Calculated properties

According to AM05, tetragonal CaTiO3 (I4/mcm) (+1.5% uniaxial strain along [110], other dimensions held) has a theoretical lowest direct band-gap energy E_dir of 2.218 eV. Experimentally, unstrained CaTiO3 (orthorhombic perovskite, Pnma) has a smallest direct gap of 3.5 eV (Gamma-Gamma, approximate).
At the HSE06+D3 level, C2Cl6Zn (#14) (at 2 GPa) shows a theoretical lowest direct band-gap energy E_dir of 4.832 eV.
At the HSE06+D3 level, C20H14S2 (#14) (at 3 GPa) shows a theoretical lowest direct band-gap energy E_dir of 1.519 eV.
According to optB88-vdW, Zn4O3S (#121) (+0.8% uniaxial strain along [110]) has a theoretical lowest direct band-gap energy E_dir of 0.994 eV.
At the evGW0@r²SCAN level, SnS2O8 (#12) (at 1 GPa) shows a theoretical lowest direct band-gap energy E_dir of 6.422 eV.
According to HSE06+D3, C5H5ClIN (#11) has a theoretical lowest direct band-gap energy E_dir of 3.108 eV and a hole eff. mass (directional harmonic avg.) of 3.205 m_e.
According to r²SCAN+D3(BJ)-ATM, C9H9ClN2O2 (#2) (+2.4% biaxial strain in the (001) plane, other dimensions held) has a theoretical lowest direct band-gap energy E_dir of 2.798 eV.
At the DFT (r2SCAN) level, AgC2N3 (#62) (+2.4% biaxial strain in the (100) plane) shows a theoretical lowest direct band-gap energy E_dir of 4.040 eV.
According to TASK, PbMg2As2O8 (#148) has a theoretical lowest direct band-gap energy E_dir of 5.644 eV.
At the DFT-PBEsol level, In3Al2PSb4 (C2) (-1.5% biaxial strain in the (001) plane) shows a theoretical lowest direct band-gap energy E_dir of 0.599 eV.
At the DD-r²SCANH level, wurtzite GaP (+1.12% shear strain between [1-100] and [11-20]) shows a theoretical lowest direct band-gap energy E_dir of 2.180 eV. Measurements on GaP (P63mc) find a band gap of 2.19 eV (nanostructure, film, 10 K, photoluminescence excitation).
According to DFT-PBEsol, AuRhS2 (#194) has a theoretical lowest direct band-gap energy E_dir of 0.955 eV.
At the GAM level, monoclinic ZnWO4 (-2% biaxial strain in the (010) plane) shows a theoretical lowest direct band-gap energy E_dir of 3.021 eV.
At the non-SCC DFTB+LJ (tight binding) level, monoclinic benzene (C6H6) (P21/c) (at 1 GPa) shows a theoretical lowest direct band-gap energy E_dir of 5.468 eV.
At the vdW-DF2 level, Sr2ScNbO6 (I4/m) (on the lattice of Sr2FeNbO6) shows a theoretical lowest direct band-gap energy E_dir of 2.920 eV.
At the mBEEF level, SiN2 (#205) (-1.2% uniaxial strain along [001]) shows a theoretical lowest direct band-gap energy E_dir of 6.446 eV.